DFT results

Task: estimate the r²SCAN result for V5Ge3 [I4/mcm].
Answer: volume 13.9 Å3/atom
When V5Ge3 (P63/mcm) is measured, the volume is 14.23 Å³/atom (diffraction).

Task: estimate the r²SCAN+DMFT at 600 K with a fixed double counting, paramagnetic result for TiTaMo [No. 107] (double counting: fixed, bands: r2scan, kelvin: 600).
Answer: DMFT gap in the paramagnetic phase 0.0 eV, DMFT mass enhancement 1/Z 1.09, γ_DMFT per f.u. 10.1 mJ/(mol K²), largest long-time local moment (z component, paramagnetic DMFT) 0.14 Bohr magnetons and largest equal-time local moment along one axis in DMFT 1.70 Bohr magnetons

Task: estimate the r²SCAN result for Fe8Al [No. 139].
Answer: maximum magnetic moment on an individual atom 2.77 Bohr magnetons, net magnetization 2.24 T, magnitude of the spin polarization at the Fermi level 47 % and energy of the lowest non-ferromagnetic order relative to the ferromagnetic state 220 meV per magnetic atom

Task: estimate the r²SCAN result for the (100) surface of LaPd2Sb2 [No. 129].
Answer: vacuum work function 4.15 eV

Task: estimate the AFQMC on cohesion (with the RPA's size correction) result for rhombohedral germanium telluride.
Answer: auxiliary-field QMC cohesive energy E_coh 3.209 eV/atom and correlation share of E_coh 67 %
Experiment gives GeTe (R3m) a cohesive energy of 589 kJ/mol (heats of formation).

Q: What does r²SCAN+rVV10 give for hexagonal Y(OH)3 [P63/m]?
A: The formation energy is -2.15 eV/atom.
In experiments on it, the formation enthalpy is -337.6 kcal/mol (298 K).

Q: What does r²SCAN give for the (110) surface of CuAlSnS4 [No. 74]?
A: The specific surface energy is 0.50 J m⁻².

Task: estimate the r²SCAN result for the (001) surface of Mn3Pd5 [No. 65].
Answer: specific surface energy 1.69 J m⁻²

Task: estimate the r²SCAN result for SrZnAsF [No. 129].
Answer: G 34 GPa and elastic modulus 87 GPa

Q: What does diffusion Monte Carlo on cohesion (with LDA's fixed nodes, against r²SCAN+rVV10) give for TeSe [No. 152]?
A: The cohesive energy correction ΔE_coh from diffusion quantum Monte Carlo is -0.19 eV/atom.

Q: What does r²SCAN+rVV10 give for the (010) surface of silicon nitride imide [No. 36]?
A: The specific surface energy is 2.14 J m⁻².

Task: estimate the r²SCAN result for α-manganese telluride [No. 194].
Answer: net magnetization 0.00 μB per atom

Q: What does r²SCAN+U give for rhombohedral perovskite LaCuO3?
A: The formation energy is -2.27 eV/atom.

Q: What does HSE06 fit to orders, Monte Carlo give for Cr2O(PO4) [No. 15] (transition: Néel)?
A: The Néel temperature TN from a fit to HSE06 energies of magnetic orderings is 140 K.

Q: What does r²SCAN give for the (001) surface of ZrTiC [Pmmn]?
A: The vacuum work function is 3.24 eV.

Q: What does r²SCAN give for NiCd3 [No. 136]?
A: The volume is 19.7 Å3/atom.